DFT results

DFT-PBEsol predicts that TmTe2 in No. 129 has a calculated density of 8.60 g cm⁻³, a formation energy ΔEcp relative to the most competing phases of 29 meV/atom and a Fermi-level density of states of 0.18 per eV per atom. PET-MAD, anharmonic (SCPH), at 300 K, on a structure that the potential relaxed and DFT didn't gives YB3O6 in No. 2 (temperature: 300) a volume at 300 K from SCPH with a machine-learned potential of 9.88 Å3/atom. DFT-r2SCAN gives Ga6AlAs7 in R3 a K0 of 73 GPa. HSE06+D3 gives Ag3CuTeS in No. 1 a cell volume per atom of 19.8 Å3/atom. DFT-r2SCAN gives TiNiGe in Pnma (no spin) a calculated density of 7.24 g cm⁻³, a cohesive energy (E_coh) of 5.11 eV/atom and a Fermi-level density of states of 0.118 per eV per atom. In the lab, TiNiGe (NiTiSi type, Pnma) shows a density of 7.11 g/cm³ (293 K, X-ray density, X-ray diffraction). DFT-r2SCAN gives La2MgZrSe6 in No. 58 (nonmagnetic calculation) a cell volume per atom of 25.4 Å3/atom. DFT-r2SCAN predicts that MoSiO5 in No. 85 has a shear modulus G of 43 GPa and a Young's modulus of 94 GPa. DFT-r2SCAN gives La4O5 in P-3m1 a calculated density of 6.00 g cm⁻³, a formation energy ΔEcp relative to the most competing phases of 33 meV/atom and a cohesive energy (E_coh) of 6.70 eV/atom. DFT-r2SCAN gives CrMoN2 in R3m a net magnetization of 0.00 μ_B/atom. r2SCAN+rVV10 predicts that CoPt2Te4 in C2/m (remark: the magnetic order is undecided) has a maximum magnetic moment on an individual atom of 1.76 μB, a magnetic polarization J of 0.00 T and an abs(P(EF)) of 0.00 %. DFT-HSE06 gives Ba2NiSeO6 in No. 186 a maximum magnetic moment on an individual atom of 1.68 μB and a magnetic polarization J of 0.00 T. DFT-r2SCAN predicts that Hf2W2MoTc2Zn in No. 123 has a formation energy from the elements of -0.23 eV/atom. r2SCANh predicts that NbO2 in No. 86 has a formation energy from the elements of -2.69 eV/atom. In the lab, NbO2 (α, I41/a) shows a formation enthalpy of -796.22 kJ/mol, or -2.7507 eV/atom (298 K). r2SCAN+rVV10 gives FeCoRhSbAs4 in P1 a calculated density of 8.00 g cm⁻³, a formation energy ΔEcp relative to the most competing phases of 67 meV/atom, a cohesive energy (E_coh) of 4.15 eV/atom and a Fermi-level density of states of 0.11 per eV per atom. DFT-r2SCAN gives the (11-2) surface of ZrTiVCrGe2 in P21/m a WF of 4.23 eV. r2SCAN+rVV10 gives Tl2PbIn2Te3 in No. 108 a calculated density of 8.10 g cm⁻³, a formation energy ΔEcp relative to the most competing phases of 35 meV/atom, a cohesive energy (E_coh) of 2.91 eV/atom and a Fermi-level density of states of 0.01 per eV per atom. DFT-r2SCAN gives the (20-1) facet of K4CdAsP in No. 11 a surface energy γ of 0.21 J/m². r2SCAN+rVV10 predicts that metacinnabar (HgS) has a cell volume per atom of 25.6 Å3/atom. Experiment gives it a volume of 25.05 Å³/atom (diffraction). DFT-r2SCAN gives NiPd in P-6m2 a cell volume per atom of 13.1 Å3/atom. DFT-r2SCAN gives NiAlS2 in I212121 a shear modulus G of 36 GPa and a Young's modulus of 96 GPa. DFT-r2SCAN gives the (111) facet of WMn2B2C in No. 65 a surface energy γ of 1.90 J/m². DFT-HSE06 predicts that Bi4OTe3IF3 in No. 8 has a computed band gap of 1.07 eV. r2SCAN+DMFT at 600 K with a fixed double counting predicts that Sr9Ni2Pd19 in No. 164 (double counting: fixed, bands: r2scan, kelvin: 600) has a share of the density of states projected onto magnetic ions at the poorer gap edge in dynamical mean-field theory (0 if there is no gap or a wide band sets it) of 0.00 %. DFT-r2SCAN gives the (010) facet of Li2BaGe in No. 59 a surface energy γ of 0.57 J/m².